Simulation summary

Task: estimate the DFT (LDA) result for HgSb$_{3}$ (space group Pm$\bar{3}$m) (remark: without LO-TO splitting).
Answer: maximum zone-center phonon frequency (no LO-TO splitting) 81 cm⁻¹

Task: estimate the GFN1-xTB (tight binding) result for GeCSi10 (space group Cm) (remark: without LO-TO splitting).
Answer: maximum zone-center phonon frequency (no LO-TO splitting) 603 cm⁻¹

Q: What does PBE+D3(BJ) give for zinc-blende cadmium sulfide (+2% uniaxial strain along [111]) (remark: without LO-TO splitting)?
A: The maximum zone-center phonon frequency (no LO-TO splitting) is 231 cm⁻¹.
When CdS (F-43m) is measured, the highest zone-centre phonon is 246 cm⁻¹ (film, 4.1 nm, 100 K, in situ resonant Raman).

Task: estimate the PET-OMat-S (machine-learned potential) result for RbHf$_{2}$PCl$_{6}$ (space group P4/mmm) (remark: without LO-TO splitting).
Answer: maximum zone-center phonon frequency (no LO-TO splitting) 313 cm⁻¹

Q: What does GFN1-xTB (tight binding) give for ordered AlAs$_{0.75}$Sb$_{0.25}$ (space group R3m) (-2% biaxial strain in the (0001) plane) (remark: without LO-TO splitting)?
A: The maximum zone-center phonon frequency (no LO-TO splitting) is 417 cm⁻¹.

Task: estimate the DFT-PBE result for Ta$_{2}$MoOs (space group Fm$\bar{3}$m) (+1.5% biaxial strain in the (001) plane) (remark: without LO-TO splitting).
Answer: maximum zone-center phonon frequency (no LO-TO splitting) 227 cm⁻¹

Q: What does SevenNet-0 (machine-learned potential) give for ordered In$_{0.5}$Al$_{1.5}$O$_{3}$ (space group R3) (remark: without LO-TO splitting)?
A: The maximum zone-center phonon frequency (no LO-TO splitting) is 681 cm⁻¹.

Task: estimate the SevenNet-l3i5 (machine-learned potential) result for GaAl$_{2}$F$_{9}$ (space group P4/mmm) (remark: without LO-TO splitting).
Answer: maximum zone-center phonon frequency (no LO-TO splitting) 690 cm⁻¹